Task: estimate the HSEsol result for rhombohedral TlScSe2 (R-3m).
Answer: volume per atom 25.2 Å³ per atom

Task: estimate the DFT-PBE result for monoclinic WMn3B4 (Cm).
Answer: volume per atom 8.9 Å³ per atom

Task: estimate the DFT-r2SCAN result for Cr5ReSi2 (P-4m2).
Answer: volume per atom 12.1 Å³ per atom

Task: estimate the DFT-PBE result for orthorhombic Ta3Co2SiB2 (Cmcm).
Answer: volume per atom 12.0 Å³ per atom

Q: What does DFT-r2SCAN give for hexagonal CaInGa (P6_3/mmc) (NM calculation)?
A: The volume per atom is 24.5 Å³ per atom.

Q: What does DFT-r2SCAN give for rhombohedral W8Os2C7 (R-3m)?
A: The volume per atom is 11.1 Å³ per atom.

Task: estimate the r²SCAN+U result for triclinic CrWOF4 (P-1).
Answer: volume per atom 12.1 Å³ per atom

Task: estimate the DFT-PBE result for Zn7N4I2 (F-43m).
Answer: volume per atom 18.3 Å³ per atom

Task: estimate the DFT-r2SCAN result for MnAg7O2 (C2/m).
Answer: volume per atom 15.3 Å³ per atom

Task: estimate the r²SCAN+U result for orthorhombic Rb2Co2O5 (Cccm).
Answer: volume per atom 20.1 Å³ per atom

Q: What does DFT-r2SCAN give for monoclinic AlVO4 (P2_1/c)?
A: The volume per atom is 16.6 Å³ per atom.

Q: What does r²SCAN+D4 give for orthorhombic CH2I2 (Fmm2)?
A: The volume per atom is 22.5 Å³ per atom.

Task: estimate the DFT-r2SCAN result for triclinic Ba3Pb3V4O16 (P1).
Answer: volume per atom 15.5 Å³ per atom

Q: What does DFT-PBE give for rhombohedral RbEuO2 (R-3m)?
A: The volume per atom is 18.4 Å³ per atom.
When it is measured, the volume is 17.98 Å³/atom (diffraction).

Task: estimate the DFT-r2SCAN result for KTiAs (P4/nmm).
Answer: volume per atom 32.9 Å³ per atom

Q: What does DFT-r2SCAN give for tetragonal NiTi2N2 (I4/mmm)?
A: The volume per atom is 10.0 Å³ per atom.

Task: estimate the DFT-r2SCAN result for orthorhombic LiTaNb (Cmme).
Answer: volume per atom 18.5 Å³ per atom

Q: What does DFT-PBE give for FeIrGe (F-43m)?
A: The volume per atom is 16.4 Å³ per atom.

Task: estimate the DFT-r2SCAN result for Na2EuScO4 (Cm).
Answer: volume per atom 12.9 Å³ per atom

Task: estimate the DFT-r2SCAN result for orthorhombic Cs2NaLaAs2 (Ibam).
Answer: volume per atom 38.6 Å³ per atom

Q: What does DFT-r2SCAN give for GdCr2Si2C (P4/mmm)?
A: The volume per atom is 14.0 Å³ per atom.

Q: What does DFT-HSE06 give for KMo2F7 (Fm-3m)?
A: The volume per atom is 13.7 Å³ per atom.

Q: What does DFT-r2SCAN give for monoclinic K3Na4Fe2S6 (C2/m)?
A: The volume per atom is 24.7 Å³ per atom.

Task: estimate the DFT-r2SCAN result for NaRu2Si2 (I4/mmm).
Answer: volume per atom 16.4 Å³ per atom